ZnMn3O7·3H2O (R-3): calculated and measured properties

### Volume
| source | value | notes |
|---|---|---|
| r²SCAN+U+rVV10 | 8.34 Å³/atom | calculated |
| experiment | 8.52 Å³/atom | diffraction |

### Density
| source | value | notes |
|---|---|---|
| r²SCAN+U+rVV10 | 3.94 g/cm³ | calculated |
| experiment | 4 g/cm³ | chalcophanite |